DFT results

According to DFT (PBEsol), SrSbS4 in P-1 (+3% biaxial strain in the (001) plane) has an energy relative to the unstrained cell of 4.844 meV/atom and a mean in-plane stress, positive in tension of 0.885 GPa. At the TM level, Ru$_{3}$PtAl$_{4}$ in R$\bar{3}$m shows a formation energy of -0.82 eV/atom. According to MACE-MPA-0 (machine-learned potential), Ti$_{5}$Mo in P6/mmm has a volume of 16.6 Å³/atom. At the PET-OMAD-S (machine-learned potential) level, Be$_{2}$Si$_{2}$P$_{3}$As in C2 (remark: without LO-TO splitting) shows a highest zone-center phonon frequency of 596 cm-1. At the PET-MAD-S 1.6+D3(BJ) (machine-learned potential) level, In$_{3}$Al$_{2}$N$_{2}$As$_{3}$ in Imm2 shows a bulk modulus of 90 GPa. According to r2SCAN meta-GGA, Sc$_{2}$S$_{2}$Te in Immm (+1.5% biaxial strain parallel to (001)) has a hole mass (harmonic mean over directions) of 0.304 m_e, an energy relative to the unstrained cell of 4.475 meV/atom and a mean in-plane stress, positive in tension of 1.945 GPa. According to BEEF-vdW, Fe2S3 in R-3 has a formation energy of -0.37 eV/atom. At the r2SCAN meta-GGA level, ilmenite-type LiNbO3 in R-3 (+1.5% uniaxial strain along [1-100]) shows an energy relative to the unstrained cell of 1.109 meV/atom and a uniaxial stress, positive in tension of 2.345 GPa. At the r2SCAN+SOC level, NiAg5In4 in C2/m (+1.2% biaxial strain in the (001) plane) shows a calculated band gap of 0.00 eV. According to SevenNet-l3i5 (machine-learned potential), BaCuO$_{6}$I in P$\bar{3}$1m has a bulk modulus of 61 GPa. According to PET-OMAD-S+D3(BJ) (machine-learned potential), Sb2Se2Te in R-3m (+2% uniaxial strain along [0001]) has a volume of 26.4 Å³/atom. Experimentally, unstrained Sb2Se2Te (R3m) has a volume of 28.79 Å³/atom (diffraction). At the rMS-RPBEl level, Ir$_{2}$Pt$_{7}$ in P$\bar{3}$1m shows a volume of 14.7 Å³/atom. At the r2SCAN meta-GGA level, AgCo2Sn4 in R-3m shows a density of 8.495 g/cm³, a mean distance to the nearest neighbour of 2.619 Å, a lattice constant a of 4.174 Å, a lattice constant c of 27.22 Å and a mean distance from the Co site to its 8 nearest neighbours of 2.636 Å. According to DFT (PBEsol), HgZnSSe in R3m (+1.5% biaxial strain parallel to (0001)) has a volume of 24.2 Å³/atom. At the HSE12 level, Co$_{2}$NiSi$_{2}$ in R3m shows a density of states within about 0.2 eV of the Fermi level of 0.311 states/eV per atom. According to HLE17, Fr3HBr2 in P-3m1 (on the lattice of Fr3HCl2) has a calculated band gap of 4.23 eV.